Computed values

CoPtNi in Imm2 was studied in EAM (force field) (remark: without LO-TO splitting), where its top zone-centre optical mode equals 259 1/cm.

monoclinic Ga$_3$InP$_2$Sb$_2$ in Cm, monoclinic was studied in DFT-PBEsol, where its ρ equals 5.147 g/cm3, its nearest-neighbor distance averaged over all atoms equals 2.456 Å, its unit cell dimension a equals 13.76 Å, its b lattice parameter equals 4.164 Å, its lattice parameter c equals 7.193 Å and its conventional unit-cell parameter β equals 99.84 °.

The (010) face of orthorhombic SrBa in Cmmm, orthorhombic (film 16.8 angstroms in thickness) was studied in revPBE+D3(BJ), where its work function equals 2.48 eV.

The (110) surface of zinc-blende ZnS in F-43m (7.6 Å film) was studied in HSE06@PBE, where its computed lowest direct band-gap energy E$_{dir}$ equals 3.630 eV. In experiments on bulk ZnS (zincblende, F-43m), the band gap is 3.85 eV (19 K, measured value quoted from literature).

A sheet of GeSb2Se2Te2 in R3m (2 layers) was studied in rev-vdW-DF2 (remark: doubtful), where its work function equals 4.08 eV.

Within PBE+D3(BJ), the (001) face of rutile GeO$_2$ (film 8.7 angstroms in thickness) (remark: doubtful: it includes the strain energy of another functional's geometry) is found to have a surface energy σ of 2.28 J m-2.

Within RPBE, the (100) face of tetragonal AlGa$_2$P$_3$ in I$\bar{4}$m2, tetragonal (film 7.7 angstroms in thickness) is found to have an ionization energy of 5.45 eV.

Mercury at the aluminum position in orthorhombic AlGaN$_2$ in C222, orthorhombic (biaxially strained by -0.5% in the (110) plane ({100} in cubic notation), substituted fraction 1/8) was studied in DFT-PBE, where its energy of substitution equals 7.02 eV.